Computed values

According to r2SCAN meta-GGA, P substituting for As (next to 1 Ga and 3 In) in In2GaAlAs4 [Pm] (1 in 16) has a substitution energy E_sub of -0.09 eV. According to WC, a (010) slab of Nb2TiC3 [C2/m] (slab thickness = 9.3 Å) has a DOS within ~0.2 eV of EF of 0.432 states/eV per atom. At the vdW-DF-C09 level, a (100) slab of LaSc2Ga4 [Immm] (slab thickness = 8.1 Å) shows a calculated bandgap of 0.00 eV. At the DFT (PBEsol) level, a (11-20) slab of ZrAuIn [P63/mmc] (slab thickness = 7.2 Å) shows a surface formation energy of 1.45 J/m^2. According to PET-MAD-S 1.6 (machine-learned potential), Cd on the In site (Cd_In) in Ba5InSi2 [Fmmm] (1 of 4 replaced) has a substitution energy E_sub of 0.62 eV. At the r2SCAN meta-GGA level, a (11-20) slab of CdZn3Se3Te [P3m1] (slab thickness = 10.3 Å) shows a CBM depth below vacuum of 3.71 eV. At the r2SCAN meta-GGA level, Li2TlAsSe4 [I-42m] shows a ΔHf of -0.68 eV/atom. At the HSE06 hybrid DFT level, Mn on the Ge site (Mn_Ge) (site 5 of 7) in Ge7C5 [Cm] (1 of 21 replaced) shows a DOS within ~0.4 eV of EF of 0.089 states/eV per atom, a spin polarization ratio near the Fermi energy of 25.46 %, a total magnetic moment per cell of 4.671 μB and a largest local magnetic moment (spin contribution) of 3.821 μB. At the HSE06 hybrid DFT level, Zr on the La site (Zr_La) in LaPbO2Cl [P21/m] (1 of 6 replaced) shows a calculated maximum bandgap in the neighbourhood of the Fermi energy of 3.900 eV and a calculated HOMO-LUMO gap of 0.000 eV. At the HSE06 hybrid DFT level, a (100) slab of Cd2ZnSeTe2 [I-4m2] (slab thickness = 4.4 Å) shows a calculated bandgap of 2.61 eV. At the HISS level, GeCr2VSe6 [R3] (remark: doubtful: the cells may be in different spin or electronic states, so their differences needn't come from the stated change) shows a largest local magnetic moment (spin contribution) of 3.206 μB. According to r2SCAN meta-GGA, a (11-20) slab of Tl3OAt [P63/mmc] (slab thickness = 10.8 Å) has a CBM depth below vacuum of 3.16 eV. According to PET-OMat-S (machine-learned potential), Ca substituting for Zr in rock-salt ZrN [Fm-3m] (1 in 27) has a substitution energy E_sub of 0.92 eV. According to HSE06 hybrid DFT, the (11-20) surface of Li2BaCaP2 [P-3m1] (4.4 Å film) has an avg. NN distance rNN of 2.616 Å, a slab thickness between the outermost nuclei of 2.552 Å and a shortest interatomic distance of 2.459 Å. According to PET-OMat-S (machine-learned potential), Ce6CoSn2 [P-62m] has a bulk modulus B0 of 38 GPa. At the vdW-DF2 level, a neutral vacant Ni site (Va_Ni) in Rb2Co2NiS4 [Fmmm] (36-atom supercell, elemental reference states) (remark: doubtful: it includes the strain energy of another functional's geometry) shows a defect formation enthalpy ΔHf of 1.16 eV. At the HSE06 hybrid DFT level, a (10-10) slab of VMoSi [P-62m] (slab thickness = 17.2 Å) shows a DOS within ~0.2 eV of EF of 0.401 states/eV per atom. According to r2SCAN meta-GGA, the (010) surface of Sr6N2OF3 [C2/m] (11.1 Å film) has a work function of 2.81 eV. At the DFT (PBEsol) level, the (10-10) surface of Cs4BeP2 [R-3m] (8.6 Å film) shows an ionization energy of 1.58 eV. According to HISS, a (100) slab of Sc5SnBi4 [I4/m] (slab thickness = 9.4 Å) has a calculated bandgap of 0.00 eV. At the r2SCAN+D3(BJ) level, Hf3S5Te [P31m] shows an a of 6.380 Å and a cell parameter along the c axis of 6.234 Å. According to PET-OMat-S+D3(BJ) (machine-learned potential), C7NH3S [P1] has a ΔHf of 0.01 eV/atom. At the MS-PBEl level, a (100)-oriented film of Zr2AlSi2 (approximately 8 Å thick, indexed in the ordered unit cell, with Sn on the outermost Al sites) shows a DOS within ~0.2 eV of EF of 0.403 states/eV per atom. According to r2SCAN+D3(BJ), a (010) slab of BaSnS3 [Pnma] (slab thickness = 3.9 Å) has a CBM depth below vacuum of 3.56 eV. At the HSE06 hybrid DFT level, CoPt2Ni3 [P3m1] shows a DOS within ~0.2 eV of EF of 0.307 states/eV per atom, a spin polarization ratio near the Fermi energy of -18.59 % and a largest local magnetic moment (spin contribution) of 2.080 μB. According to r2SCAN meta-GGA, Ti2MoCo3Si3 [Amm2] has a ΔHf of -0.63 eV/atom. According to r2SCAN meta-GGA, Rb2PoBr6 [Fm-3m] has a ΔHf of -1.39 eV/atom. At the PET-MAD-S 1.6 (machine-learned potential) level, a neutral vacant Se site (Va_Se) (next to 4 Cd) in Cd7ZnS6Se2 [P3m1] (48-atom supercell, elemental reference states) shows a defect formation enthalpy ΔHf of 2.71 eV. As measured, AuSn4 (Aea2) has a formation enthalpy of -39.5 kJ/mol (solution calorimetry). According to DFT-LDA, AuSn4 [I41/a] has a ΔHf of -0.04 eV/atom. According to HSEsol+SOC, a (010) slab of BaSI [C2/m] (slab thickness = 9.5 Å) has a calculated lowest direct bandgap of 2.529 eV. According to r2SCAN meta-GGA, a neutral Zn-on-Mg antisite defect (Zn_Mg) (site 2 of 2) in Mg3Cd2ZnTe6 [P-4m2] (48-atom supercell, elemental reference states) has a defect formation enthalpy ΔHf of 1.04 eV. At the r2SCAN meta-GGA level, TaIr2Ga [P4/mmm] shows an a of 2.895 Å and a cell parameter along the c axis of 7.062 Å.